Compound, Space group, System, Theory, Remark, Result, measured
FeNi₃Zr₂, "R3̄m, No. 166", -, PET-OMat-S (machine-learned potential), -, incompressibility 127 GPa, -
Hf₂S₆Zr, -, "sheet, +1.5% equibiaxial in-plane strain", GLLB-SC, -, theoretical energy gap 2.54 eV, -
pyrargyrite silver thioantimonite, -, under biaxial strain of -1.2% in the (0001) plane, LDA, -, atomic volume 20.4 Å³ per atom, unstrained Ag3SbS3 (R3c): volume = 21.94 Å³/atom (diffraction)
MoS₆W₂, -, "sheet, +0.5% equibiaxial in-plane strain", PBE, -, theoretical minimum direct band gap 1.695 eV, -
Co3Ni5Ge2Si2, P3m1, on the lattice of Pt3Ni5Ge2Si2, r2SCAN, -, DOS within ~0.4 eV of E_F 0.780 states/eV per atom, -
TiTa, Cmmm, -, PBEsol, -, atomic volume 17.1 Å³ per atom, -
Na2La2Sb2O, Imm2, -, MACE-MPA-0 (machine-learned potential), without LO-TO splitting, top zone-centre optical mode 312 cm^-1, -
F₇FePdTl₂, "Imma, No. 74", -, r2SCAN, -, net magnetization 0.27 μ_B/atom, -
Al4HfTiO10, Amm2, +2.4% biaxial strain in the (001) plane, HSE03, -, theoretical energy gap 4.42 eV, -
In3GaSe3S, P3m1, -, SevenNet-l3i5+D3(BJ) (machine-learned potential), without LO-TO splitting, top zone-centre optical mode 272 cm^-1, -
S₃SnSr, "Amm2, No. 38", at a pressure of 1.5 GPa, PBE, -, d_max from Sn to its first coordination shell 2.630 Å; volumetric strain -2.732 %, -
Li₂NbO₆Ta, "Amm2, No. 38", at a pressure of 5 GPa, rSCAN, -, theoretical energy gap 3.84 eV, -